[optB88-vdW] rutile SnO2 (space group P42/mnm), -1.2% uniaxial strain along [100]: volume per atom = 13 Å³ per atom; vs experiment: unstrained SnO2 (P42/mnm): volume = 11.91 Å³/atom (diffraction)
[r²SCAN] CuAg3 (space group I4/mmm): enthalpy of formation = 0.1 eV per atom
[PET-OMAD-S (machine-learned potential)] Zn2InPN4 (space group I-4): incompressibility = 170 GPa
[GGA-PBEsol] MoW2ZrSi8 (space group Pmmm): density of states N(E) averaged over approximately E_F ± 0.4 eV = 0.231 states/eV per atom, G_H = 162.3 GPa, isotropic Young's modulus in the Voigt–Reuss–Hill (VRH) scheme = 382.8 GPa, Poisson's ratio (Voigt–Reuss–Hill average) = 0.179, longitudinal sound velocity v_l (polycrystalline) = 7.339 km s⁻¹, aggregate shear-wave velocity V_S = 4.589 km s⁻¹